DFT results

| formula | space group | measured | functional | B_0 [GPa] |
|---|---|---|---|---|
| Ba3Mo2O6N2 | R-3m | - | r²SCAN | 75 |
| Ni4Bi3LaO12 | P1 | - | r²SCAN+U | 136 |
| BaTaNbS6 | P3 | - | r²SCAN+rVV10 | 33 |
| AlPt2MgSr2 | Ibam | - | r²SCAN | 52 |
| AuRu4Sc5 | P4/mmm | - | r²SCAN | 143 |
| AuZr4C2Sb | P-6m2 | - | r²SCAN | 147 |
| lanthanum zirconate | C2/m | La2Zr2O7 (Fd-3m): bulk modulus 168 GPa (powder, synchrotron XRD in a diamond anvil cell) | r²SCAN | 98 |
| SnIn3Ca2 | Pmm2 | - | r²SCAN | 42 |
| Zr2IrZn | Amm2 | - | r²SCAN | 150 |
| C4H12F6N10Si | P-1 | - | r²SCAN+rVV10 | 30 |
| nickel ultraphosphate | P2_1/c | - | r²SCAN+U | 36 |
| MgIn2P2 | P63/mmc | - | r²SCAN | 63 |
| ordered BiSbTe1.5Se1.5 | R3m | - | r²SCAN+rVV10 | 32 |
| CuNiBaAs2 | I-4m2 | - | r²SCAN | 65 |
| C13H6O4S5 | Cm | - | r²SCAN+rVV10 | 13 |
| YCa6S8 | Fm-3m | - | r²SCAN | 52 |
| Zn3Ca3Si | C2/m | - | r²SCAN | 46 |
| CrF3 | P4/mbm | CrF3 (R-3c): bulk modulus 29.2 GPa (high-pressure neutron powder diffraction) | r²SCAN+U | 77 |
| HfMnRuIr | F-43m | - | r²SCAN | 209 |
| TiHfCSe | P-6m2 | - | r²SCAN | 167 |
| C10H14ClMnN5O5 | P-1 | - | r²SCAN+rVV10 | 23 |
| YTe2 | P4/nmm | - | r²SCAN+rVV10 | 65 |
| Bi2Y3P | P-3m1 | - | r²SCAN+rVV10 | 70 |
| CrSr2BaF8 | P-1 | - | r²SCAN+U | 50 |